First-principles data

cubic Cd3CaS4 (P-43m), (110) surface
functional: r2SCAN+rVV10
surface energy σ: 0.59 J m⁻²

Cu2CdGeSe4 (Pmn21)
functional: r2SCAN+rVV10
calculated energy band gap: 0.23 eV
experiment: band gap 1.2 eV (orthorhombic)

rhombohedral Al3FeLu2 (R-3m), (02-21) surface
functional: r²SCAN
workfunction: 3.69 eV

triclinic Ir2Ca13 (P-1)
functional: r²SCAN
shear modulus G: 12 GPa
Young's modulus (Y): 29 GPa

ramsdellite titanium dioxide (Pnma), (102) surface
functional: r²SCAN
surface energy σ: 0.72 J m⁻²
experiment: TiO2 (rutile, P42/mnm): mean surface energy 2.2 J/m² (surface enthalpy)

orthorhombic Ga6Ba5O14 (Cmc21)
functional: r²SCAN
theoretical density: 5.45 g cm⁻³
E_compound − E_competing phases: 42 meV atom⁻¹
atomization energy per atom: 5.18 eV per atom

orthorhombic InAsO3 (Pnma)
functional: r2SCAN+rVV10
calculated energy band gap: 2.61 eV

Ti3ON3 (I-43m)
functional: HSE06
calculated energy band gap: 0.00 eV

tetragonal Mg7Ag16CaGe8O32 (I-4)
functional: r²SCAN
theoretical density: 5.64 g cm⁻³
E_compound − E_competing phases: 57 meV atom⁻¹
atomization energy per atom: 4.31 eV per atom

SrPt3Al2 (P6/mmm), (30-31) surface
functional: r²SCAN
workfunction: 3.85 eV

cubic In4GeS4 (Pa-3), As_Ge center
functional: a hydrogen-like model (on r2SCAN's band mass)
remark: a hydrogen-like estimate
donor ionization energy: 0.02 eV
ionisation energy of the defect's deepest level with respect to the closer band edge: 0.02 eV

La3YO6 (Ia-3)
functional: HSE06
smallest vertical energy difference, up to 5 eV, between the electron band and the next band near the conduction band edge in HSE06: 0.81 eV

orthorhombic Lu2CaO4 (Cmcm), (130) surface
functional: r²SCAN
surface energy σ: 1.12 J m⁻²

orthorhombic Al24Sc7LuN32 (Cmm2)
functional: r2SCANh
calculated energy band gap: 4.02 eV

hexagonal pentaniobium trisilicide (Nb5Si3) (P63/mcm), (10-11) surface
functional: r²SCAN
surface energy σ: 2.35 J m⁻²

NaCl-type erbium bismuthide
functional: r2SCAN+rVV10
formation energy from the elements: -1.07 eV per atom
experiment: formation enthalpy -180 kJ/mol (powder, 300 K, direct isoperibolic reaction calorimetry)

tetragonal ZnLa2O4 (P42/ncm)
functional: HSE06
calculated energy band gap: 3.09 eV

trigonal U2CaO6 (P-3m1)
functional: r²SCAN
B_0: 158 GPa

orthorhombic In3Ni2Sr3 (Cmcm)
functional: r²SCAN
net magnetic moment μ: 0.00 μ_B/atom

triclinic RuHg3Mg8S12 (P1), (001) surface, terminated at a different atomic plane
functional: r²SCAN
surface energy σ: 0.50 J m⁻²

tetragonal InKTe2 (I4/mcm), V_Te (q = 0) center, Te-rich regime
functional: r2SCAN+rVV10
energy of formation: 2.31 eV

Mg2Ti3O8 (P63mc), (10-13) surface
functional: r²SCAN
surface energy σ: 1.13 J m⁻²

tetragonal V7RhBa24O40 (I-4m2)
functional: r2SCAN+U
net magnetic moment μ: 0.14 μ_B/atom

tetragonal AlPdSc2 (P4/mmm)
functional: r²SCAN
V/N: 18.6 Å³/atom

orthorhombic HgCu2GeTe2S2 (Fmm2), (112) surface
functional: r²SCAN
surface energy σ: 0.33 J m⁻²

hexagonal In3Nd5Ca (P-62m), (10-11) surface
functional: r²SCAN
surface energy σ: 0.98 J m⁻²

φ-Al10Mn3
functional: r²SCAN
V/N: 14.8 Å³/atom

cubic IrMoTi2 (Fm-3m), (110) surface
functional: r2SCAN+rVV10
surface energy σ: 2.95 J m⁻²

hexagonal In3Rh2Y3 (P-62m), (20-21) surface
functional: r²SCAN
surface energy σ: 1.12 J m⁻²

monoclinic bismuth dioxide (BiO2) (C2/c)
functional: HSE06
V/N: 14.9 Å³/atom
experiment: volume 13.98 Å³/atom (diffraction)

orthorhombic Ni3Si2 (Cmcm), Sc_i center
functional: r²SCAN
V(host + one Sc atom) − V(host): 15.7 Å³
change in total magnetization of the cell upon insertion of one Sc atom: 0.00 μ_B

tetragonal W3NbTa6 (P4/mmm)
functional: r²SCAN
theoretical density: 16.63 g cm⁻³
E_compound − E_competing phases: 14 meV atom⁻¹
atomization energy per atom: 7.86 eV per atom
density of states at the Fermi level: 0.97 per eV per atom